Sn5Se6 [C2/m, no. 12] by r²SCAN+rVV10 => ρ_calc 5.93 g/cm³, energy above the convex hull of competing phases 49 meV/atom, atomization energy per atom 3.47 eV/atom, density of states at the Fermi level 0.38 per eV per atom
CoBa2Ge2O7 [C2/c, no. 15] by r²SCAN+U => magnetization M 0.00 μ_B/atom [lab value: CoBa2Ge2O7 (P-421m): saturation moment per atom = 0.2583 μB (in a saturating field, along c, 0.5 K, pulsed-field magnetization)]
KBNH5 [P21/c, no. 14] by HSE06+D3 => magnetization M 0.00 μ_B/atom
ordered Ga0.5Al0.5N [P3m1, no. 156] by G0W0 from HSE06 => smallest direct quasiparticle gap from G0W0 on top of HSE06 5.01 eV, smallest vertical gap relative to the band gap E_g, both from HSE06-based G₀W₀ 0.00 eV
Ag2F3 [R-3c, no. 167] by r2SCAN => ρ_calc 5.94 g/cm³, energy above the convex hull of competing phases 54 meV/atom, atomization energy per atom 2.87 eV/atom, density of states at the Fermi level 0.60 per eV per atom
ZnBa2Se3 [Pnma, no. 62] by r²SCAN+rVV10 => shear modulus 24 GPa, Young modulus 61.2 GPa
Mn5WP6O24 [P1, no. 1] by r²SCAN+U => shear modulus 38 GPa, Young modulus 101 GPa
Y2SiSe [Cmcm], (010) surface by r²SCAN+rVV10 => workfunction 3.15 eV
SrAuGa [Imm2], (010) surface by r2SCAN => surface energy γ 0.90 J m⁻²
CdBeGe2As4 [I-4, no. 82] by r²SCANh => heat of formation -0.17 eV/atom
NiRbH3 [P63/mmc, no. 194] by r2SCAN => energy required to liberate one H2 molecule 0.78 eV per molecule, mass loss as H2 in the first decomposition step 1.37 %
L12 MnPt3 [Pm-3m] by r2SCAN => compression modulus 228 GPa
Ca2BaP2 [P-3m1, no. 164] by r2SCAN => heat of formation -1.36 eV/atom
Mn11Cu7O24 [P1, no. 1] by r²SCAN+U => compression modulus 161 GPa
orthorhombic perovskite yttrium scandate by a fit to the RPA's screening (on r²SCAN's bands) => screening wavenumber 1.45 Å⁻¹
Zr3ZnS [Cmcm] by r2SCAN => ρ_calc 6.26 g/cm³, energy above the convex hull of competing phases 8 meV/atom, atomization energy per atom 5.18 eV/atom, density of states at the Fermi level 0.86 per eV per atom
beta-BiCsS2 by r²SCAN+rVV10 => compression modulus 22 GPa
YCu4Al8 [I4/mmm] by r2SCAN => ρ_calc 4.77 g/cm³, energy above the convex hull of competing phases -7 meV/atom, atomization energy per atom 4.07 eV/atom, density of states at the Fermi level 0.25 per eV per atom
NaRbS [P4/nmm, no. 129] by r2SCAN => mean atomic volume 27.8 A^3/atom [lab value: volume = 27.78 Å³/atom (diffraction)]
Ti3ON3 [I-43m], (310) surface by r2SCAN => workfunction 3.77 eV
scheelite hafnium germanate by PET-MAD corrected by r²SCAN, by classical dynamics at 300 K => linear thermal expansion coefficient at room temperature from molecular dynamics with a DFT-corrected potential 6.7 10⁻⁶/K
Sc2Ba2O5 [Ima2, no. 46] by r2SCAN => heat of formation -3.41 eV/atom
ilmenite-type LiNbO3 [R-3] by r2SCAN => mean atomic volume 11.1 A^3/atom [lab value: volume = 11.26 Å³/atom (diffraction)]
Ho3O4Cl [Cmcm, no. 63] by r²SCAN+rVV10 => shear modulus 33 GPa, Young modulus 92 GPa